First-principles data

Formula, Symmetry, System, Functional, Volume [Å³ per atom], experiment
O1 Ti3, #149, +2% equibiaxial strain in (0001), DFT (PBEsol), 13.6, unstrained O1 Ti3 (P-31c): volume 13.72 Å³/atom (diffraction)